First-principles data

| compound | symmetry | system | experimental value | functional | atomic volume [Å³/atom] |
|---|---|---|---|---|---|
| FeTa2S6 | P-1 | spin polarisation off | - | r2SCAN+rVV10 | 19 |
| Ac2NI3 | P-1 | spin polarisation off | - | vdW-DF-cx | 34 |
| VF4 | P21/c | - | volume 12.83 Å³/atom (diffraction) | DFT (r2SCAN) | 13 |
| Ga3P4 | P21 | no spin | - | r2SCAN+rVV10 | 20 |
| Fe21Ti9O40 | P1 | - | - | r2SCAN+U | 11 |
| CaHf5Pd | Pmma | - | - | DFT (r2SCAN) | 22 |
| La2Pt5Bi | P-3m1 | - | - | DFT (r2SCAN) | 23 |
| Hf3S5 | C2/m | - | - | r2SCAN+rVV10 | 20 |